Calculated properties

r2SCAN predicts that Li2CdSnS4 (Pmn21) has a mass density of 3.40 g/cm^3, a formation energy ΔE$_{cp}$ relative to the most competing phases of -10 meV atom⁻¹ and an E$_{coh}$ per atom of 3.41 eV atom⁻¹.

r2SCAN predicts that Al$_{2}$Ag$_{3}$Ba (Cmcm, #63) (elements: metals) has an energy cost of the most favourable interchange of two atoms of different species of 0.30 eV.

HSE06, as a correction to r2SCAN+rVV10 predicts that In$_{2}$HgSe$_{2}$(0001) surface (R-3m, #166) has an ionisation potential at the HSE06 level of 5.57 eV and a HSE06 electron affinity of the most stable surface of 4.53 eV.

the study of doping limits (r2SCAN, against HSE06's band edges) predicts that Ga2GeSe (I-42d) has an n-type pinning energy below the CBM of 0.14 eV, an E$_{F}$ − E$_{V}$ at the p-type doping limit of 0.14 eV and a larger of the n-type and p-type doping limits of 0.14 eV.

HSE06 gives SnLi$_{2}$N$_{2}$ (P-3m1, #164) a calculated electronic band gap of 3.18 eV.

r2SCAN gives beta-MoZnO$_{4}$(010) surface a H$_{2}$O adsorption energy at a metal or metalloid cation site of -0.75 eV, a NH$_{3}$ adsorption energy at a metal or metalloid cation site of -0.93 eV and an E$_{ads}$(H$_{2}$O) − E$_{ads}$(NH$_{3}$) on a metal or metalloid ion of 0.18 eV.

r2SCAN gives Sn$_{2}$Mg$_{6}$Ge(0001) surface (P-3m1, #164) (remark: on (0001), nearest to Mg and Sn) a r²SCAN barrier height E$_{b}$ for dissociative chemisorption of gaseous H$_{2}$ of 1.265 eV, a DFT-r2SCAN energy of side-by-side H$_{2}$ dissociation products of 1.18 eV and a r2SCAN saddle-point energy for H$_{2}$ dissociation of 1.27 eV.

r2SCAN+U gives YMnW2O8 (P2) a calculated E$_{g}$^dir of 1.45 eV and a calculated SOC-corrected band gap of 1.33 eV.

vdW-DF3-opt2 predicts that ordered Bi$_{2}$Te$_{1.5}$S$_{1.5}$ (R3m, #160) has a calculated electronic band gap of 0.31 eV. In experiments on Bi2Te1.5S1.5 (alloy, R-3m), the band gap is 0.2 eV (ARPES at 10-80 K).

RPBE predicts that Pt$_{4}$YCa$_{3}$ (I4/mmm, #139) (remark: +1.90 eV on another face) has a ΔE_H* − ΔE_S* (RPBE) of 1.51 eV.

r2SCAN+rVV10 gives InSb (P4/nmm, #129) a magnetization M of 0.00 Bohr magnetons per atom.

HSEsol gives In$_{4}$GeS$_{4}$ (Pa-3, #205) a volume per atom of 24.9 Å³ per atom. In the lab, In4GeS4 (Pa-3) shows a volume of 24.75 Å³/atom (diffraction).

PBEsol predicts that GaSiO$_{3}$ (P-31m, #162) has a shear modulus μ of 74 GPa and a Young modulus of 190 GPa.

r2SCAN gives ThCu$_{2}$Na$_{2}$S$_{4}$ (C2/m, #12) an E$_{form}$ of -1.33 eV atom⁻¹.

r2SCAN gives NaV2O4 (C2/c) a volume per atom of 11.8 Å³ per atom. As measured, it has a volume of 11.58 Å³/atom (293 K, diffraction).

RPBE gives NdMn4Si2(010) surface (Cmmm, no. 65) (remark: relaxed again to a b axis 7% shorter than its try's) a H adsorption energy (RPBE) of -0.31 eV, a N adsorption energy (RPBE) of -0.80 eV and a ΔE_H* − ΔE_N* (RPBE) of 0.486 eV.

r2SCAN predicts that CaZn5 (P6/mmm) has a shear modulus μ of 48 GPa and a Young modulus of 118 GPa.

r2SCAN+rVV10 predicts that α-quartz BeF$_{2}$ has a bulk modulus B of 29 GPa. Experimentally, BeF2 (amorphous) has a bulk modulus of 19 GPa (adiabatic).

r2SCAN+rVV10 gives Ag$_{2}$TlNa$_{3}$O$_{6}$ (C2/m, #12) a mass density of 6.32 g/cm^3, a formation energy ΔE$_{cp}$ relative to the most competing phases of 53 meV atom⁻¹ and an E$_{coh}$ per atom of 3.37 eV atom⁻¹.

PBEsol gives Pd (Fm-3m) a mass density of 12.15 g/cm^3, a formation energy ΔE$_{cp}$ relative to the most competing phases of 0 meV atom⁻¹ and a density of states at the Fermi level of 2.43 per eV per atom. Experimentally, Pd (Fm-3m) has a density of 12 g/cm³ (cubic, 293 K).

the study of a defect (r2SCAN, against HSE06's band edges) predicts that interstitial Na in BaSn3O4 (P-62c) has a ΔH$_{f}$ of the defect at E$_{F}$ = E$_{VBM}$ + E$_{g}$/2 in its most favorable growth limit of 1.82 eV and an interstitial E$_{f}$ at E$_{F}$ = E$_{g}$/2 (elemental chemical potential) of 0.25 eV.

r2SCAN gives AgSb$_{2}$ (C2/c, #15) a shear modulus μ of 18 GPa and a Young modulus of 47 GPa.

r2SCANh predicts that Cu16MgZn7Si8S32 (Cm) has a mass density of 3.95 g/cm^3 and a formation energy ΔE$_{cp}$ relative to the most competing phases of 3 meV atom⁻¹.

r2SCAN+rVV10 predicts that NaSmSe2 (R-3m) has a bulk modulus B of 42 GPa.

HSE06 gives Zn3BeTe4 (I-42m) a calculated E$_{g}$^dir of 2.72 eV and a calculated SOC-corrected band gap of 2.41 eV.

r2SCAN gives Cr$_{3}$N$_{2}$(11-23) surface (R-3c, #167) a work function φ of 4.32 eV.

r2SCAN gives Cd$_{2}$Au$_{3}$Ag$_{6}$ (P-1, #2) a mass density of 12.41 g/cm^3, a formation energy ΔE$_{cp}$ relative to the most competing phases of 6 meV atom⁻¹, an E$_{coh}$ per atom of 2.80 eV atom⁻¹ and a density of states at the Fermi level of 0.26 per eV per atom.

HSEsol gives Tl8MgSn7P8S32 (P1) a calculated SOC-corrected band gap of 2.12 eV, a mass density of 4.58 g/cm^3 and a formation energy ΔE$_{cp}$ relative to the most competing phases of 9 meV atom⁻¹.

G0W0 with spin-orbit coupling gives alpha-GaGeTe a calculated electronic band gap of 1.05 eV.

r2SCAN gives PdBa$_{2}$O$_{3}$ (Immm, #71) a volume per atom of 17.5 Å³ per atom. In the lab, it shows a volume of 17.39 Å³/atom (diffraction).

r2SCAN gives U3Pt5Si (Ima2) (remark: the magnetic order is undecided) a site magnetic moment (max.) of 2.15 μ_B, a magnetic polarization J of 0.48 T, a spin polarization ratio at the Fermi energy (absolute value) of 34 % and a FM stabilisation energy against the most favourable competing order of 0.0 meV per magnetic atom.

r2SCAN predicts that L10 PtCr has a shear modulus μ of 130 GPa and a Young modulus of 319 GPa.